Computed values

Ni3Ag3Sn2 [Pm]; PBEsol; density of states within about 0.2 eV of the Fermi level 0.726 states/eV per atom
GeBiSbTe4, nanosheet, -1% in-plane biaxial strain; PET-OMAD-S (machine-learned potential); energy relative to the unstrained cell 1.159 meV/atom; mean in-plane stress, positive in tension -0.848 N/m
CsNaCd8P6 [Pmmm]; PBE; formation energy -0.12 eV per atom
Na$_{2}$IrO$_{3}$ [C2/m, #12], uniaxially strained by +1.2% along [010]; SevenNet-0 (machine-learned potential); volume 11.8 Å³ per atom
Hg2AsF [P-6m2], -0.75% biaxial strain in the (0001) plane; LAK; density of states within about 0.2 eV of the Fermi level 0.249 states/eV per atom; mean Fermi velocity 6.444 10⁵ m/s
MgSn2O3, sheet; PBE0@PBE; ionization energy 5.93 eV
TaWS$_{4}$, isolated sheet; PBEsol; work function 5.85 eV
InSn [Pm$\bar{3}$m, #221]; revPBE; density of states within about 0.2 eV of the Fermi level 0.510 states/eV per atom; mean Fermi velocity 13.41 10⁵ m/s
Rb2SnO2 [P212121]; PBE; lattice constant a 5.896 Å; lattice constant b 7.647 Å; lattice constant c 11.48 Å; density 4.128 g/cm³; mean distance to the nearest neighbour 2.379 Å; shortest distance from Sn to its first shell of neighbours 2.029 Å; vs experiment: a = 5.761, b = 7.493, c = 11.167 Å (diffraction, on the paper's own axes)
BiNbS$_{2}$Se$_{2}$, isolated sheet, biaxially strained in plane by +3%; HSE06@PBE; calculated smallest direct gap 1.320 eV
CoNiAl2 [P2/m], +1.5% biaxial strain in the (010) plane; PBE; magnetic moment 0.22 μB per atom
Sr2ZrRuO6 [I4/m], +1.2% uniaxial strain along [100]; AM05; magnetic moment 0.20 μB per atom